DFT results

RPBE predicts that GaAgSSe (#5) (I212121 order) has a volume of 25.5 Å³ per atom.

LDA predicts that cobalt(II) metavanadate (#12) (remark: doubtful: it includes the strain energy of another functional's geometry) has an energy of formation of -2.25 eV per atom.

PET-MAD-S 1.6 (machine-learned potential) gives Sn3PtP2 (#1) (-1.6% biaxial strain in the (001) plane) an energy relative to the unstrained cell of 5.166 meV/atom and a mean in-plane stress, positive in tension of -2.227 GPa.

MACE-MPA-0 (machine-learned potential) predicts that InTlP2 (#160) has an elastic constant C44 of 17.99 GPa, a Poisson's ratio (Hill average) of 0.353, a longitudinal speed of sound in a polycrystal of 3.965 km/s, a transverse speed of sound in a polycrystal of 1.892 km/s and an elastic Debye temperature of 210.5 K.

PW91 gives Sn8AuSb (#21) (at 8 GPa) a density of states within about 0.2 eV of the Fermi level of 0.485 states/eV per atom.

WC predicts that TiHfPb2O6 (#160) has a hole mass (harmonic mean over directions) of 0.621 m_e.

r2SCAN+D3(BJ) predicts that In3P2Sb (#156) (remark: doubtful) has a shear modulus (Hill average) of 25.15 GPa, a Young's modulus (Hill average) of 65.65 GPa, an elastic constant C11 of 91.01 GPa, an elastic constant C12 of 43.13 GPa, an elastic constant C13 of 31.22 GPa and an elastic constant C33 of 113.3 GPa.

r2SCAN gives rock-salt indium monophosphide (#225) a volume of 20.7 Å³ per atom. Experimentally, InP (F-43m) has a volume of 25.03 Å³/atom (diffraction).

GFN1-xTB (tight binding) gives a 2D sheet of lead monoselenide (+1% uniaxial strain in its plane, at right angles to a shortest lattice vector, other dimensions held) an energy relative to the unstrained cell of 0.815 meV/atom and a uniaxial stress, positive in tension of 0.613 N/m.

revPBE predicts that a 2D sheet of vanadium(III) oxide bromide has a net moment of 0.67 μB per atom.

PBEsol0 gives CdMnTe2 (#160) (spins alternating (10-11) planes) a calculated band gap of 2.92 eV. In experiments on CdMnTe2 (alloy, F-43m), the band gap is 2.2 eV (293 K, optical absorption edge).

LDA gives stannite ZnCu2GeTe4 (+2.4% biaxial strain in the (001) plane) a strain normal to the (001) plane of -2.962 %.